DFT results

the Pd-Cu-Al compound PdCuAl₂ [P4/mmm, #123] was studied in PBEsol, where its lowest optical phonon frequency at Γ (imaginary shown as negative) equals 80.95 1/cm.

Experimentally, Hg3Te2Cl2 (I213) has a smallest direct gap of 2.82 eV (295 K, absorption edge). Within LDA, Hg₃Te₂Cl₂ [I2₁3, #199] is found to have a calculated lowest direct bandgap of 1.886 eV.

Within PET-OMAD-S (machine-learned potential), Al₄NAs₃ [Amm2, #38] (+1% biaxial strain parallel to (010)) is found to have a total energy per atom referenced to zero strain of 1.761 meV/atom and an average in-plane stress (tensile positive) of 1.488 GPa.

the Ni-Pd-Cu compound Ni₅PdCu₂ [I4/mmm, #139] was studied in LDA, where its total magnetic moment per atom equals 0.33 Bohr magnetons per atom.

Within HSE06, Fe₂SiGe [P4/mmm, #123] is found to have a calculated Eg of 0.00 eV.

Ca₂CuAuO₄ (calcium copper gold oxide) [P4/mmm, #123] was studied in mBEEF, where its enthalpy of formation equals -1.78 eV per atom.

Within r2SCAN, InAl₄N₂P₃ [R3m, #160] (+2% biaxial strain parallel to (10-10)) is found to have a total energy per atom referenced to zero strain of 8.732 meV/atom and an average in-plane stress (tensile positive) of 3.940 GPa.

Within HSE06, NaZnP (sodium zinc phosphide) [P6₃/mmc, #194] is found to have a density ρ of 3.255 g/cm3, an average nearest-neighbour interatomic distance of 2.612 Å, a lattice constant a of 4.037 Å, a c of 8.630 Å and a ⟨dNN⟩ (Na site, 12-fold coordination) of 3.176 Å.

Within BEEF-vdW, the Pd-Ag-Sn compound Pd₂AgSn₂ [P-3m1, #164] is found to have a calculated Eg of 0.00 eV.

Within RPA@r²SCAN, BaHfSb2 [R-3m] is found to have an enthalpy of formation of -0.86 eV per atom.

Within BEEF-vdW, TiPt₂Se₅Te [Cm, #8] is found to have a calculated lowest direct bandgap of 0.434 eV.

Within LDA, CdZrSeO₆ [P312, #149] is found to have a modulus of rigidity (Hill average) of 44.61 GPa, an E_VRH of 120.2 GPa, an elastic tensor component C11 of 266.3 GPa, an elastic tensor component C12 of 158.9 GPa and an elastic tensor component C13 of 73.74 GPa.